DFT results

## SrHfV2O8 (P-3m1)
DFT (PBEsol) results
remark: doubtful
hole effective mass (harmonic mean over directions): 2.104 m_0

## ScAl2CNO (R-3m)
DFT (PBEsol) results
remark: doubtful: the gap is so narrow that the bands may be inverted
electron effective mass: 0.54 m_0

## RbLi2F3 (Immm)
DFT (PBEsol) results
volume: 12 Å3/atom

## tetragonal Ru2CuAl3 (P4/mmm)
r2SCAN meta-GGA results
mass density: 7.271 g/cm^3
avg. NN distance rNN: 2.546 Å
a: 3.037 Å
unit-cell edge length c: 8.586 Å
average distance from the Cu site to its 8 nearest neighbors: 2.615 Å

## TaSnSe2 (P-6m2)
MACE-MPA-0 (machine-learned potential) results
formation energy from the elements: -0.6 eV per atom

## tetragonal MgYZn2Pb (I-4m2)
r²SCAN-L results
N(E) within ~0.2 eV of EF: 0.246 states/eV per atom

## orthorhombic HgZnSe2 (Pmn2_1)
PET-OMAD-S (machine-learned potential) results
volume: 25 Å3/atom

## orthorhombic MgCd2ZnTe4 (Amm2)
SG4 results
electron effective mass: 0.09 m_0

## BaAg2SnS4 (I222)
r²SCAN+D3(BJ) results
volume: 25 Å3/atom
lab value: volume = 24.78 Å³/atom (diffraction)

## cubic ZrS2 (Fd-3m)
SevenNet-0 (machine-learned potential) results
volume: 24 Å3/atom

## monoclinic Tl2SnZn2Te4 (C2/m)
DFT-LDA results
formation energy from the elements: -0.2 eV per atom

## α-PtO2 (P6_3mc), -1% equibiaxial strain in (0001)
evGW@r²SCAN results
computed band gap Eg: 3.4 eV
lab value: PtO2 (P-3m1): band gap = 1.3 eV (film, optical)

## Ga2Al2PSb2As (C2)
DFT (PBEsol) results
remark: doubtful
electron effective mass: 0.13 m_0

## hexagonal Hf4GaSnN2 (P-6m2)
HSE06 hybrid DFT results
computed band gap Eg: 0.0 eV

## monoclinic VHf2S2Se4 (C2), keeping the SnHf2S2Se4 lattice
HSE06 hybrid DFT results
maximum site-projected spin moment: 1.210 μB

## cubic Pd7Al (Fm-3m), keeping the Ag7Al lattice
HSE06 hybrid DFT results
computed band gap Eg: 0.0 eV

## orthorhombic WRu3 (Pmmn)
TM results
N(E) within ~0.2 eV of EF: 0.994 states/eV per atom

## cubic CaMg (Pm-3m), keeping the CaZn lattice
AM05 results
remark: without LO-TO splitting
highest optical phonon frequency at Γ: 279 cm^-1

## AuGaS2 (I-42d)
r²SCAN0+SOC results
computed direct band gap: 1.820 eV

## cubic Ge3Sb4 (Fd-3m)
DFT-LDA results
computed band gap Eg: 0.0 eV

## orthorhombic Ta4W4CuRu (Cmmm)
r2SCAN meta-GGA results
mass density: 16.68 g/cm^3
avg. NN distance rNN: 2.735 Å
a: 4.524 Å
unit-cell parameter b: 15.80 Å
unit-cell edge length c: 4.523 Å
average distance between Ru and its 8 nearest neighbours: 2.736 Å

## hexagonal Ba3NAs (P6_3/mmc)
DFT (PBEsol) results
computed direct band gap: 0.708 eV

## InGaSTe2 (Cc), -0.5% biaxial strain in the (001) plane
DFT (PBEsol) results
volume: 30 Å3/atom

## monoclinic PbZnSe2 (Cm), keeping the CdZnSe2 lattice
DSH results
computed direct band gap: 2.185 eV